Calculated properties

HISS gives vacancy-ordered double perovskite cesium hafnium bromide (keeping the Cs2HfCl6 lattice) a lowest zone-centre optic mode frequency (negative when imaginary) of 39.64 cm-1.
PBEsol predicts that TiCoSi in P-62m (uniaxial strain ∥ [11-20]: +2.4%) has a density of states within about 0.2 eV of the Fermi energy of 0.791 states/eV per atom, a strain-induced change in total energy of 5.735 meV per atom and a uniaxial stress (+ tensile, − compressive) of 5.740 GPa.
PET-OMAD-S (machine-learned potential) predicts that AuAs in Cmcm (on the lattice of AuSb) (remark: doubtful: it relaxed to a cell whose proportions differ from the given one's by over 8%; without LO-TO splitting) has a highest Γ-point phonon frequency of 179 cm-1.
PBEsol gives LiVF6 in C2/m (uniaxial strain ∥ [001]: -1.2%) a strain-induced change in total energy of 0.135 meV per atom and a uniaxial stress (+ tensile, − compressive) of -0.240 GPa.
r2SCAN-L predicts that L10 VPt (uniaxial strain ∥ [001]: +2%) has a density of states within about 0.2 eV of the Fermi energy of 0.728 states/eV per atom, a mean magnitude of the group velocity on the Fermi surface of 4.452 10⁵ m/s, a strain-induced change in total energy of 5.941 meV per atom and a uniaxial stress (+ tensile, − compressive) of 6.824 GPa.
PBEsol gives MgRu2B2 in P4/mbm a cell volume per atom of 10.5 Å^3/atom.
r²SCAN gives Nb2CoRh5 in I4/mmm a cell volume per atom of 14.1 Å^3/atom.
MGGAC gives Nb in Fddd a theoretical band gap Eg of 0.00 eV. Experiment gives Nb (Im-3m) a band gap of 0 eV (a metal, no gap).
r²SCAN gives Na2PbI4 in Cmmm (-2.4% biaxial strain in the (001) plane) a maximum first-shell bond length around sodium of 3.229 Å and an out-of-plane strain ε⊥ for the (001) orientation of 1.528 %.
PET-MAD-S 1.6 (machine-learned potential) predicts that Mg2LiGaS4 in I-42m has a cell volume per atom of 21.5 Å^3/atom.
LDA predicts that BaGaSi in P-6m2 has a density of states within about 0.4 eV of the Fermi energy of 0.472 states/eV per atom.
WC predicts that Zn4Cd2Te5Se in Cm (remark: doubtful: it includes the strain energy of another functional's geometry) has a mixing energy relative to Cd6Te5Se and Zn6Te5Se in the Cm structure of 10.49 meV per atom.
MS-B86bl predicts that Nb3In in P4/mmm has a cell volume per atom of 18.7 Å^3/atom. Measurements on Nb3In (Pm-3n) find a volume of 18.64 Å³/atom (diffraction).
r²SCAN predicts that BaCdF4 in Cmc2_1 has a low-frequency dielectric constant of 10.1.
DD-RSH-CAM gives CsK2RbAu2P2 in Pm (+2% equibiaxial strain in (001)) a theoretical band gap Eg of 1.95 eV.
SOGGA11 predicts that SrMg2P2 in I4/mmm has an elastic constant C44 of 0.18 GPa.